Calculations on Cs₂CdHf₂O₆ [I4/mmm, No. 139] with HSE06 yield a net spin moment of 0.0 μB/atom. Calculations on Tl₂HgSnSe₄ [I4̄2m, No. 121] with r²SCAN+rVV10 yield a crystallographic density D_x of 7.76 g/cc, an energy above the lowest-energy combination of other phases of -14 meV/atom and a cohesion energy of 2.90 eV atom⁻¹. In experiments on it, the density is 7.7871 g/cm³ (tetragonal, X-ray density). Calculations on NaCo₂O₄ [C2/m, No. 12] with r²SCAN yield an enthalpy of formation of -1.4 eV atom⁻¹. With HSE06, we obtain for AgBaYSe₃ [Cmcm, No. 63] a calculated min. direct gap of 2.40 eV. Calculations on BaRh₃O₆ [Cmcm, No. 63] with r²SCAN+rVV10 (remark: the magnetic order is undecided) yield a largest local moment of 0.18 Bohr magnetons, a net magnetization of 0.00 T, an absolute spin polarisation at the Fermi level of 0.0 % and an energy advantage of parallel spin alignment over the best alternative arrangement of 0.0 meV per magnetic atom. With r²SCAN, we obtain for LiWS₂ [P1̄, No. 2] (ISPIN = 1) an enthalpy of formation of -1.0 eV atom⁻¹. Calculations on YGe₂ [P6/mmm, No. 191] with PBE yield an atomic volume of 22 A^3/atom. With r²SCAN+U, we obtain for Sr₂La₂NiAlO₈ [Cmmm, No. 65] a crystallographic density D_x of 6.15 g/cc. With r²SCAN, we obtain for HfNi₂ZnAl₄ [I4/mmm, No. 139] a net spin moment of 0.0 μB/atom. Calculations on NdRh₂As₂ [P4/nmm, No. 129] with r²SCAN yield an atomic volume of 18 A^3/atom. Calculations on LaFe₃Ge [Cm, No. 8] with r²SCAN yield an enthalpy of formation of 0.0 eV atom⁻¹. Calculations on YNiIr₄ [P6̄m2, No. 187] with r²SCAN yield a bulk modulus B of 242 GPa. Calculations on FeCrNb₂O₈ [P2, No. 3] with r²SCAN+U yield a calculated min. direct gap of 1.99 eV. With r²SCAN, we obtain for Na₂B₂Te₃O₁₃ [P1, No. 1] a crystallographic density D_x of 5.21 g/cc and a cohesion energy of 4.44 eV atom⁻¹. With r²SCAN, we obtain for Rb₂BaHfGe₂O₈ [P3̄m1, No. 164] a net spin moment of 0.0 μB/atom. With DD-r²SCANH with spin-orbit coupling, we obtain for double perovskite Ba₂YNbO₆ a DD-r²SCANH E_g(min. direct) − E_g(fundamental) of 0.00 eV. Calculations on Ni₃Pb₂S₂ [R3̄m, No. 166] with r²SCAN+rVV10 yield a net spin moment of 0.0 μB/atom. With r²SCAN, we obtain for Mn₂Be₃Si [R3̄m, No. 166] a crystallographic density D_x of 4.64 g/cc, an energy above the lowest-energy combination of other phases of 9 meV/atom, a cohesion energy of 4.01 eV atom⁻¹ and a N(E_F) of 0.39 per eV per atom. Calculations on Lu₂BiO₄I [R3̄m, No. 166] with PBE yield a crystallographic density D_x of 8.69 g/cc and a cohesion energy of 5.41 eV atom⁻¹. With HSE06, we obtain for RbY₂SbS₅ [P2₁/c, No. 14] a calculated min. direct gap of 2.70 eV. With r²SCAN, we obtain for LaSbOSe₂ [P4̄2m, No. 111] a calculated energy gap of 0.4 eV. Experiment gives LaSbOSe2 (P4/nmm) a band gap of 1.0 eV (powder, diffuse reflectance). With DD-RSH-CAM with spin-orbit coupling, we obtain for Sr₆N₃ICl₂ [P3̄m1, No. 164] a calculated energy gap of 3.6 eV. With r²SCAN, we obtain for BeB₂S₄ [P4₂/m, No. 84] a net spin moment of 0.0 μB/atom. With r²SCAN, we obtain for BaLa₂Mo₂O₃N₄ [I4/mmm, No. 139] a net spin moment of 0.0 μB/atom.